We ran r2SCAN meta-GGA on TiAl5 [P2/m] and found that its modulus of rigidity is 51 GPa and its elastic modulus (E) is 130 GPa.
When TaCu2RbTe4 [Ama2] is calculated with r²SCAN+rVV10, the modulus of rigidity is 9 GPa and the elastic modulus (E) is 24 GPa.
When ordered PbAs0.25P0.75 [R-3] is calculated with r²SCAN+rVV10, the modulus of rigidity is 10 GPa and the elastic modulus (E) is 25 GPa.
We ran r2SCAN meta-GGA on Co3Mn2VGe3 [Amm2] and found that its modulus of rigidity is 70 GPa and its elastic modulus (E) is 182 GPa.
When scandium zirconate [P-1] is calculated with r2SCAN meta-GGA, the modulus of rigidity is 79 GPa and the elastic modulus (E) is 209 GPa.
We ran r2SCAN meta-GGA on La6YCd [P-6] and found that its modulus of rigidity is 10 GPa and its elastic modulus (E) is 27 GPa.
When hafnium oxide [C2/m] is calculated with r2SCAN meta-GGA, the modulus of rigidity is 56 GPa and the elastic modulus (E) is 151 GPa. Experimentally, HfO2 (P21/c) has a shear modulus of 109.2 GPa (powder, sonic resonance at room temperature). Experimentally, HfO2 (monoclinic, P21/c) has a Young's modulus of 240 GPa (298 K).
We ran r²SCAN+rVV10 on GaAuCd2Te4 [I-42m] and found that its modulus of rigidity is 16 GPa and its elastic modulus (E) is 44 GPa.